Computed values

kagome potassium vanadium antimonide
functional: PBEsol+DMFT
long-time d-shell moment in the paramagnet (maximum over sites): 0.340 μB
largest instantaneous d-electron local moment: 1.909 μB

rhombohedral CaCu2Al in R3m
functional: r²SCAN
density of states N(E) averaged over approximately EF ± 0.2 eV: 0.445 states/eV per atom
average Fermi velocity: 6.430 10⁵ m/s

monoclinic CsAuSe3 in C2/c, (001) facet, 3.5 Å thick layer
functional: r²SCAN
surface energy per unit area: 0.1 J/m^2

hexagonal Sc3O in P6322, neutral Va_Sc, supercell size: 24 atoms
functional: HSE06
density of states N(E) averaged over approximately EF ± 0.4 eV: 0.786 states/eV per atom

CuAu-type NbIr
functional: HSE06
density of states N(E) averaged over approximately EF ± 0.4 eV: 0.659 states/eV per atom

MgCuP in P63/mmc, Ga substituting for Mg, 12.5% Ga
functional: SCAN+rVV10
density of states N(E) averaged over approximately EF ± 0.4 eV: 0.152 states/eV per atom

orthorhombic In6AsSb5 in Amm2, (010) facet, 8.9 Å thick layer
functional: PBEsol
surface energy per unit area: 0.5 J/m^2

ScAl5N6 in P31m, neutral Al vacancy (site 1 of 2), 36-atom cell
functional: r²SCAN
total magnetic moment per cell: 3 μB
largest single-site spin moment (m_max): 0.623 μB

orthorhombic Zn3STe2 in C222, Ag_Zn (next to 4 Te), substituted fraction x = 1/12
functional: BEEF-vdW
remark: doubtful: it includes the strain energy of another functional's geometry
substitutional energy: 1.1 eV

tetragonal NaBeP in P4/nmm, (100) facet, 9.4 Å thick layer
functional: HSE06
conduction band minimum below the vacuum level: 2.2 eV

tetragonal La2YSb3O8I2 in I4mm
functional: PBEsol
LaY2O4I–LaSb2O4I mixing energy (P4/mmm endmembers as reference): -22.00 meV per atom
harmonic average of the effective mass of holes over crystal directions: 0.894 mₑ

Ba2Au5Ga in I4mm
functional: MACE-MPA-0 (machine-learned potential)
formation energy: -0.6 eV atom⁻¹

Sn4Cd2Te3S3 in Amm2
functional: PET-OMat-S (machine-learned potential)
formation energy: -0.3 eV atom⁻¹

triclinic RuCo3Ni2Cu2 in P-1
functional: PBEsol
density of states N(E) averaged over approximately EF ± 0.4 eV: 1.332 states/eV per atom
electron spin polarization in an energy window around EF: -36.88 %
largest single-site spin moment (m_max): 1.441 μB
RuNi5Cu2–RuCo5Cu2 mixing energy (Immm endmembers as reference): 11.97 meV per atom

orthorhombic Ca2Rh4InGa3 in C222, Ba_Ca, substituted fraction x = 1/6
functional: HSE06
substitutional energy: 0.7 eV

hexagonal RuCo3 in P-6m2, (11-20) facet, 3.8 Å thick layer
functional: HSE06
density of states N(E) averaged over approximately EF ± 0.2 eV: 0.216 states/eV per atom
electron spin polarization in an energy window around EF: 27.96 %
largest single-site spin moment (m_max): 2.175 μB

orthorhombic Sc6Ru5Ag in Immm, (001) facet, 20.2 Å thick layer
functional: SevenNet-0 (machine-learned potential)
surface energy per unit area: 1.5 J/m^2

hexagonal Pd6SnSb2 in P-62m, (10-10) facet, 6.4 Å thick layer
functional: WC
remark: doubtful: it includes the strain energy of another functional's geometry
surface energy per unit area: 1.3 J/m^2

rhombohedral La8As3Se5 in R-3m, neutral Va_Se (site 1 of 3), supercell size: 32 atoms
functional: r²SCAN+SOC
density of states N(E) averaged over approximately EF ± 0.4 eV: 0.502 states/eV per atom

hexagonal Sc5Ge3 in P63/mcm, Lu_Sc (8-fold site), substituted fraction x = 1/20
functional: WC
remark: doubtful: it includes the strain energy of another functional's geometry
substitutional energy: 0.3 eV

tetragonal CaMgP in I4/mmm, (100) facet, 6.1 Å thick layer
functional: HSE06
calculated band gap: 0.0 eV

1T-cobalt diselenide, sheet, 3-layer-thick film
functional: HSE06
calculated band gap: 0.0 eV
observed: bulk CoSe2 (pyrite, Pa-3): band gap = 0 eV (a metal, no gap)

PdMoP2 in P63/mmc, neutral P interstitial, 32-atom cell, from the pure elements
functional: PBEsol
defect formation enthalpy ΔHf: 2.4 eV

rhombohedral Ge2Bi2Te5 in R3m, Cd_Bi (site 2 of 2), substituted fraction x = 1/8
functional: PET-OMat-S (machine-learned potential)
remark: doubtful: it includes the strain energy of another functional's geometry
substitutional energy: -0.3 eV

florenskyite (TiFeP)
functional: PBEsol
volume: 12 Å3/atom

WMo4Se10 in Cm, sheet, 2 layers
functional: r²SCAN+D3(BJ)
effective mass of electrons: 0.50 mₑ

orthorhombic Zr2Sn in Pnma, (100) facet, 8.9 Å thick layer
functional: HISS
density of states N(E) averaged over approximately EF ± 0.2 eV: 0.792 states/eV per atom

orthorhombic CsRbTlBi in Imm2, (010) facet, 15.7 Å thick layer
functional: HSE06
remark: doubtful: it includes the strain energy of another functional's geometry
surface energy per unit area: 0.2 J/m^2

tetragonal Sr2GaNbO6 in I4/m, (100) facet, 8.3 Å thick layer
functional: N12
calculated band gap: 2.8 eV
observed: bulk Sr2GaNbO6 (I4/m): band gap = 3.8 eV (powder, diffuse reflectance)

Ti6Pb2O in P-3m1, (10-10) surface, 20.6 Å film
functional: MACE-MPA-0 (machine-learned potential)
surface energy per unit area: 1.2 J/m^2

Mg2GeO4 in Pbam
functional: HISS
effective mass of electrons: 0.36 mₑ

monoclinic AgZnGaSe3 in Cm, neutral Ga_Ag, supercell size: 36 atoms
functional: r²SCAN
mean outward displacement of first-shell atoms from the defect site: 0.002 Å
maximum host-atom displacement: 0.333 Å